We ran r2SCAN+rVV10 on CrSiSe3 (space group R-3) and found that its maximum integrated spin magnetization within an atomic sphere is 2.92 μ_B.
We ran r2SCAN on Sc8Al2Sn (space group C2/m) and found that its maximum integrated spin magnetization within an atomic sphere is 0.16 μ_B.
We ran r2SCAN on Cr2RuSe4 (space group P-1) and found that its maximum integrated spin magnetization within an atomic sphere is 2.43 μ_B.
We ran r2SCAN on perovskite RuYO3 and found that its maximum integrated spin magnetization within an atomic sphere is 0.58 μ_B, its average spin splitting within 1 eV below the valence band maximum is 0.016 eV, its average spin splitting in the lowest 1 eV of unoccupied states is 0.006 eV and its stabilization energy of the best altermagnetic state over the best competing magnetic state is 3.1 meV per magnetic atom. Experiment gives it an ordered moment of 0.33 μB (for Ru, 1.7 K, neutron powder diffraction).